Calculated properties

compound, space group, experiment, theory, result
Y3Pt2Ga, P4/mmm, -, DFT (r2SCAN), D_calc 9.227 g/cm3; ⟨dNN⟩ 3.016 Å; lattice parameter a 3.485 Å; c-axis lattice parameter 10.77 Å; average distance from the Pt site to its 8 nearest neighbors 3.017 Å
ZnS2, Pa-3, a = 5.954 Å, DFT (r2SCAN), D_calc 4.083 g/cm3; ⟨dNN⟩ 2.218 Å; lattice parameter a 5.950 Å; avg. 1NN shell distance (S site) 2.065 Å
ZnSiO3, Pm-3m, ZnSiO3 (amorphous): density = 3.86 g/cm³ (glass), hybrid DFT (HSE06), D_calc 5.498 g/cm3; ⟨dNN⟩ 1.893 Å; lattice parameter a 3.496 Å; average distance from the Zn site to its 12 nearest neighbors 2.472 Å
Pb3STeSe, Cmcm, -, hybrid DFT (HSE06), D_calc 7.847 g/cm3; ⟨dNN⟩ 3.007 Å; lattice parameter a 6.255 Å; unit-cell parameter b 18.63 Å; c-axis lattice parameter 6.249 Å; Se–neighbour distance averaged over the 6 closest atoms 3.112 Å
AgI, P-3m1, "AgI (iodyrite, P63mc): density = 5.68 g/cm³", HSE06+D3, D_calc 5.810 g/cm3; ⟨dNN⟩ 2.866 Å; lattice parameter a 4.556 Å; c-axis lattice parameter 7.465 Å; average distance from the Ag site to its 7 nearest neighbors 3.001 Å
NiIn2S4, C2/m, "NiIn2S4 (spinel, Fd-3m): density = 4.794 g/cm³ (X-ray density)", rVV10, D_calc 4.295 g/cm3; ⟨dNN⟩ 2.477 Å; lattice parameter a 6.672 Å; unit-cell parameter b 3.849 Å; c-axis lattice parameter 12.54 Å; lattice parameter β (conventional cell) 90.19 degrees
CaAl2Bi2, R-3m, -, DFT (r2SCAN), D_calc 5.591 g/cm3; ⟨dNN⟩ 2.796 Å; lattice parameter a 4.433 Å; c-axis lattice parameter 26.81 Å; average distance from the Bi site to its 3 nearest neighbors 2.797 Å
Hg2Zn3S3Te2, Cm, -, hybrid DFT (HSE06), D_calc 6.190 g/cm3; ⟨dNN⟩ 2.457 Å; lattice parameter a 13.77 Å; unit-cell parameter b 4.162 Å; c-axis lattice parameter 10.21 Å; lattice parameter β (conventional cell) 119.5 degrees
RbSnS2F, P21/m, -, DFT (r2SCAN), D_calc 3.882 g/cm3; ⟨dNN⟩ 2.377 Å; lattice parameter a 7.923 Å; unit-cell parameter b 3.717 Å; c-axis lattice parameter 8.684 Å; lattice parameter β (conventional cell) 106.0 degrees
Mo3Ru, Immm, -, DFT (r2SCAN), D_calc 10.63 g/cm3; ⟨dNN⟩ 2.644 Å; lattice parameter a 3.116 Å; unit-cell parameter b 4.441 Å; c-axis lattice parameter 8.778 Å; average distance from the Mo site to its 8 nearest neighbors 2.692 Å
Hg4S2SeTe, I-42m, -, DFT (r2SCAN), D_calc 7.647 g/cm3; ⟨dNN⟩ 2.632 Å; lattice parameter a 6.154 Å; c-axis lattice parameter 12.30 Å; average distance from the Hg site to its 4 nearest neighbors 2.667 Å
GePb9, R3m, -, DFT (r2SCAN), D_calc 8.047 g/cm3; ⟨dNN⟩ 2.927 Å; lattice parameter a 4.822 Å; c-axis lattice parameter 59.56 Å; average distance from the Pb site to its 4 nearest neighbors 2.976 Å
LuScO4, Cm, -, DFT-PBEsol, D_calc 7.034 g/cm3; ⟨dNN⟩ 1.906 Å; lattice parameter a 6.649 Å; unit-cell parameter b 3.468 Å; c-axis lattice parameter 5.843 Å; lattice parameter β (conventional cell) 95.75 degrees
W3GeSi2, P4/mmm, -, DFT (r2SCAN), D_calc 13.10 g/cm3; ⟨dNN⟩ 2.640 Å; lattice parameter a 3.066 Å; c-axis lattice parameter 9.177 Å; avg. 1NN shell distance (W site) 2.796 Å
TaNiCuAl, F-43m, -, DFT (r2SCAN), D_calc 10.20 g/cm3; ⟨dNN⟩ 2.594 Å; lattice parameter a 5.992 Å; average distance from the Ni site to its 8 nearest neighbors 2.594 Å
Zr2TiSnS6Se2, Cm, -, r²SCAN+D3(BJ), D_calc 4.232 g/cm3; ⟨dNN⟩ 2.537 Å; lattice parameter a 24.49 Å; unit-cell parameter b 3.637 Å; c-axis lattice parameter 6.374 Å; lattice parameter β (conventional cell) 104.8 degrees